SrPt(CN)4 (I41/a) | DFT-r2SCAN | mean atomic volume: 16.6 Å^3/atom
ZrMnCl₆ (R3) | r2SCAN+U | maximum on-site magnetic moment: 4.50 μB | magnetisation μ0M: 0.26 T | energy of the lowest non-ferromagnetic order relative to the ferromagnetic state: 0.0 meV per magnetic atom
cubic CoO (Fm-3m) | DFT-r2SCAN | ρ: 6.58 g/cc | energy relative to competing phases: 120 meV per atom | cohesive energy (E_coh): 4.86 eV atom⁻¹; vs experiment: density 6.45 g/cm³ (fcc), cohesive energy 937 kJ/mol (heats of formation)
perovskite NiNaF₃ | r2SCAN+U | mean atomic volume: 11.3 Å^3/atom; vs experiment: volume 11.42 Å³/atom (293 K, diffraction)
SbSe₂F₆ (P-1) | r2SCAN+D4 | mean atomic volume: 16.9 Å^3/atom
Ru₂LiNa₂P₂ (I4/mmm) | DFT-r2SCAN | compression modulus: 41 GPa
W3Se2Br12 (P-1) | DFT-HSE06 | theoretical smallest direct band-gap energy Eg,dir: 0.98 eV
MnH₃BO₄ (P2₁) | DFT-PBE | maximum on-site magnetic moment: 3.94 μB | magnetisation μ0M: 0.00 T | energy of the lowest non-ferromagnetic order relative to the ferromagnetic state: -49 meV per magnetic atom